Simulation summary

Compound	Symmetry	Case	Functional	Remark	net magnetization [Bohr magnetons per atom]	experiment
CoNiCu	P3m1	-	DFT-LDA	-	0.65	-
Ba2CrAlO5	Imma	-	r²SCAN	-	0.00	-
CsBiV2O7	Pmc2_1	-	PBE+U	-	0.00	-
Sr2ScReO6	Fm-3m	-	optB86b-vdW	doubtful	0.07	-
Cu3VI6O18	P-1	-	r²SCAN	-	0.07	-
La2FeAlO6	R-3	-0.5% biaxial strain in the (0001) plane	GGA-PBEsol	-	0.10	-
CoZnTe2	P-4m2	using the MnZnTe2 cell parameters	WC	-	0.00	-
Co2Pd	P-3m1	+1.5% (0001) biaxial strain	GGA-PBEsol	-	1.25	-
HgBa2CoO4	P4/mmm	+1.5% uniaxial strain along [100]	GGA-PBEsol	-	0.23	-
cobaltosic oxide	Fd-3m	-	PBEsol+U	-	1.04	-
cobalt monoaluminide	R-3m	ferromagnetic order	GGA-PBE	-	0.34	-
Sr3Fe2O6	I4/mmm	-	GGA-PBE	-	0.73	-
Cs3FeNi2F9	P6_3/mmc	-	PBE+U	-	0.00	-
CoFeNi2	P4mm	+2% strain along [001], no Poisson relaxation	GGA-PBE	-	1.38	-
NiFe	C2/m	-	GGA-PBEsol	-	1.63	Fe0.5Ni0.5 (alloy, Fm-3m): saturation moment per atom 1.69 μB (experimental value quoted from Swartzendruber et al.)
AgCdFeF6	P321	-	r²SCAN	-	0.56	-
W2TiVO8	Immm	-1.2% biaxial strain in the (001) plane	r²SCAN	not the ground state	0.24	-
MoVSe4	P-6m2	-0.75% (0001) biaxial strain	rev-vdW-DF2	-	0.13	-
Sr2HfRuO6	I4/m	-	GGA-PBEsol	-	0.20	-
VWO5	Amm2	-	GGA-PBEsol	-	0.11	-
Mn2AlO4	Imma	-	GGA-PBE	-	0.00	-
MnPdAs	P-62m	-	RPBE	-	1.29	-
NiBrI	-	nanosheet, using the NiClI cell parameters	GGA-PBEsol	-	0.64	-
HfTaTi2O8	Pmmm	-1% (001) biaxial strain	r²SCAN	-	0.07	-
MoNbN2	P4/mmm	using the ZrNbN2 cell parameters	rev-vdW-DF2	-	0.00	-
K4CuCrS4	I222	+2% (001) biaxial strain	DFT-LDA	-	0.30	-
dicobalt silicate	Fd-3m	-	rSCAN	-	0.86	-
V4Ni3AgO12	C2/m	-	PBE+U	-	0.05	-
MnPd2Al	I4/mmm	-	GGA-PBEsol	not the ground state	0.00	-
CoCuAl2	P4/mmm	-	LDA (VWN)	-	0.00	-
VPtSe4	P-3m1	-	rev-vdW-DF2	-	0.20	-
antiperovskite tetracobalt nitride	-	-	r²SCAN	-	1.35	-